Calculated properties

HSE run on CaKI2Br (space group P1, #1) finished: theoretical band gap = 5.2 eV
PET-OMat-S (machine-learned potential) run on Ta-Ru-Al compound TaRuAl (space group Imma, #74) finished: shear modulus (Hill average) = 66.55 GPa, Young's modulus (Hill average) = 179.9 GPa, Poisson's ratio (Hill average) = 0.352, longitudinal speed of sound in a polycrystal = 5.126 km/s, transverse speed of sound in a polycrystal = 2.450 km/s, elastic Debye temperature = 329.5 K
GGA-PBEsol run on InCd2LiTe2Se2 (space group Fmm2, #42) finished: bulk modulus = 36 GPa
HSE run on MgBe2SeS2 (space group Cc), -2.4% uniaxial strain along [001] finished: lowest optical phonon at the zone centre (negative if imaginary) = 92.90 cm⁻¹
r²SCAN run on Ta-Pd-Pt compound Ta4Pd5Pt (space group Cmmm, #65) finished: lowest optical phonon at the zone centre (negative if imaginary) = 78.18 cm⁻¹
mBEEF run on Al3GaP2Bi2 (space group C2) (remark: doubtful: it includes the strain energy of another functional's geometry) finished: energy of mixing from Al2PBi and Ga2PBi in the I-42d structure = 3.013 meV/atom
GGA-PBEsol run on AlNO4 (space group P21) finished: lowest optical phonon at the zone centre (negative if imaginary) = 67.15 cm⁻¹, mean electronic relative permittivity = 2.724, long-wavelength refractive index (mean over directions) = 1.650
GGA-PBEsol run on ordered Sn0.5Ge0.25Si0.25 (space group P-4m2, #115), -1% biaxial strain in the (001) plane finished: theoretical band gap = 0.0 eV
r²SCAN+D4 run on Al3P2Sb (space group P-4m2, #115) finished: formation energy = -0.5 eV per atom
r²SCAN run on Tl3TaTe4 (thallium tantalum telluride) (space group I-43m, #217) (remark: without LO-TO splitting) finished: highest zone-center phonon frequency = 217 cm⁻¹
vdW-DF2 run on TeSe2 (space group C2/m, #12) finished: volume = 32 Å³ per atom
r²SCAN run on alpha-trisilicon tetranitride, +4.5% biaxial strain in the (11-20) plane, other dimensions held (remark: without LO-TO splitting) finished: highest zone-center phonon frequency = 951 cm⁻¹ [expt.: unstrained Si3N4 (P31c): highest zone-centre phonon = 1034 cm⁻¹ (powder, Raman spectroscopy at room temperature)]
r²SCAN run on ordered Ge0.5Si0.5O2 (space group I4_1md, #109), +2% uniaxial strain along [110], other dimensions held finished: mean distance to the nearest neighbour = 1.786 Å, shortest distance from O to its first shell of neighbours = 1.763 Å, longest distance from O to its first shell of neighbours = 1.899 Å
HSE run on Cs6AgAuO2 (space group P-6m2) finished: theoretical band gap = 2.3 eV
HSE run on W-Pt-Ag-Al compound WPtAgAl (space group F-43m, #216) (remark: without LO-TO splitting) finished: highest zone-center phonon frequency = 249 cm⁻¹
DD-r²SCANH run on K2BeGeTe4 (space group I-4), +3% biaxial strain in the (001) plane finished: theoretical band gap = 1.7 eV